crystal; space group; case; method; remark; volume [Å³/atom]; measured
CaPt3Cu2; P6/mmm; -; r2SCAN; -; 17; -
CsKGeCl6; F-43m; -; r2SCAN+D3(BJ)-ATM; -; 28; -
chalcopyrite CdSnAs2; I-42d; +3% uniaxial strain along [110]; r2SCAN; -; 29; -
CrB-type scandium monosilicide; -; -3% [010] uniaxial strain; HISS; -; 17; -
Zr2Sn; Cmmm; -; r2SCAN+rVV10; -; 22; -
YMoB4; P6/mmm; -; MS1; -; 10; YMoB4 (Pbam): volume = 10.51 Å³/atom (diffraction)
VMoIr6; Fm-3m; -; PET-OMAD-S (machine-learned potential); -; 14; -
Pd2MgCu3; P4/mmm; -; r2SCAN; -; 14; -
Sr2MgZr3N6; C2/m; -; PBEsol; -; 14; -
HgMoO4 (mercuric molybdate); C2/c; -; LDA; doubtful: it relaxed to a cell whose proportions differ from the given one's by over 8%; 13; volume = 13.58 Å³/atom (diffraction)
Ag (metallic silver); -; -; PET-OMAD-S (machine-learned potential); -; 17; volume = 17.05 Å³/atom (293 K, diffraction)
SiH; P-3m1; -; rev-vdW-DF2; -; 16; volume = 17.15 Å³/atom (diffraction)
TiRuCu4; F-43m; -; HSE12; -; 13; -
AgCuAl2Se4; I-42m; -; HISS; -; 23; -
La3YBi4; Cmmm; -; MACE-MPA-0 (machine-learned potential); -; 36; -
Ti2As3S; P4mm; -; revTPSS; -; 16; -